Simulation summary

CdZn2Se3 (Imm2), at 4 GPa by DFT-PBEsol (remark: without LO-TO splitting) -> highest zone-center phonon 244 cm⁻¹
chalcopyrite CuGaTe2 (I-42d), under uniaxial strain of +3% in the [110] direction, other dimensions fixed by DFT-HSE06 (remark: without LO-TO splitting) -> highest zone-center phonon 204 cm⁻¹
Al4P2AsSb (P-42m) by DFT-r2SCAN (remark: without LO-TO splitting) -> highest zone-center phonon 407 cm⁻¹
Cs4TlI4Cl (I4), uniaxial strain ε = +1.6% along [100] by DFT-PBEsol (remark: without LO-TO splitting) -> highest zone-center phonon 111 cm⁻¹
V2Co3 (Immm), at 12 GPa by DFT-r2SCAN (remark: without LO-TO splitting) -> highest zone-center phonon 323 cm⁻¹
LaFClI (R3m), -1.5% biaxial strain parallel to (0001) by HSE06+D3 (remark: without LO-TO splitting) -> highest zone-center phonon 327 cm⁻¹
ZrScAg8 (P4/m) by DFT-PBEsol (remark: without LO-TO splitting) -> highest zone-center phonon 220 cm⁻¹
YZrZnCd (I4/mmm) by PET-MAD-S 1.6 (machine-learned potential) (remark: without LO-TO splitting) -> highest zone-center phonon 179 cm⁻¹
NiFe5 (P2/m) by PET-OMat-S (machine-learned potential) (remark: without LO-TO splitting) -> highest zone-center phonon 309 cm⁻¹
CoCu3 (R-3m), in the CoPt3 lattice by DFT-PBEsol (remark: without LO-TO splitting) -> highest zone-center phonon 157 cm⁻¹
Mg6ZnSe3Te4 (R3m) by DFT-PBEsol (remark: without LO-TO splitting) -> highest zone-center phonon 314 cm⁻¹
SnGe7C2 (I-4m2) by DFT-r2SCAN (remark: without LO-TO splitting) -> highest zone-center phonon 513 cm⁻¹
SnGe3S4 (Pm), +2.4% biaxial strain parallel to (001) by rVV10 (remark: without LO-TO splitting) -> highest zone-center phonon 305 cm⁻¹
MgSc3N (Pm-3m) by DFT-PBEsol (remark: without LO-TO splitting) -> highest zone-center phonon 403 cm⁻¹
Fe2Co (P-3m1), -3% biaxial strain in the (0001) plane by DFT-r2SCAN (remark: without LO-TO splitting) -> highest zone-center phonon 328 cm⁻¹
NbTaWMo (Pmmm) by DFT-HSE06 (remark: without LO-TO splitting) -> highest zone-center phonon 253 cm⁻¹
InGaPSb (R3m), uniaxial strain ε = +3.6% along [0001] by DFT-PBEsol (remark: without LO-TO splitting) -> highest zone-center phonon 303 cm⁻¹
Ir2MnGa (P4/mmm), in the Ir2ZnGa lattice by DFT-HSE06 (remark: without LO-TO splitting) -> highest zone-center phonon 297 cm⁻¹
SrMoO4 (Cmcm) by DFT-PBEsol (remark: without LO-TO splitting) -> highest zone-center phonon 909 cm⁻¹; vs measured: SrMoO4 (I41/a): highest zone-centre phonon = 886 cm⁻¹ (powder, FT-Raman)
Y4Au3Li (P4/mmm), +2.4% biaxial strain parallel to (001) by HSEsol (remark: without LO-TO splitting) -> highest zone-center phonon 329 cm⁻¹
Ag2TlBiI4Br2 (P1), in the Na2TlBiI4Br2 lattice by DFT-PBEsol (remark: without LO-TO splitting) -> highest zone-center phonon 147 cm⁻¹
Li2Cu (P4/mmm) by DFT-PBEsol (remark: without LO-TO splitting) -> highest zone-center phonon 377 cm⁻¹
YLaSi2 (Pmc21) by MACE-MPA-0 (machine-learned potential) (remark: without LO-TO splitting) -> highest zone-center phonon 270 cm⁻¹
SrZn2In (F-43m), in the SrMg2In lattice by DFT-PBEsol (remark: without LO-TO splitting) -> highest zone-center phonon 126 cm⁻¹
HfTe4 (P4/mcc) by PET-OMAD-S (machine-learned potential) (remark: without LO-TO splitting) -> highest zone-center phonon 175 cm⁻¹
Cu2InGaS4 (I-4) by PET-OMAD-S (machine-learned potential) (remark: without LO-TO splitting) -> highest zone-center phonon 334 cm⁻¹
In5Sb3Te3 (Pmm2) by GAM (remark: without LO-TO splitting) -> highest zone-center phonon 164 cm⁻¹
LaZrCo2Ga2 (P-3m1) by DFT-PBEsol (remark: without LO-TO splitting) -> highest zone-center phonon 220 cm⁻¹
Cs3TlF4 (R3m), +1% biaxial strain parallel to (0001) by DFT-PBEsol (remark: without LO-TO splitting) -> highest zone-center phonon 207 cm⁻¹
K4OI2 (I4/mmm) by DFT-r2SCAN (remark: without LO-TO splitting) -> highest zone-center phonon 289 cm⁻¹
CaSnP2 (I-42d) by DFT-r2SCAN (remark: without LO-TO splitting) -> highest zone-center phonon 355 cm⁻¹
VGaRu2 (P4/mmm) by DFT-r2SCAN (remark: without LO-TO splitting) -> highest zone-center phonon 272 cm⁻¹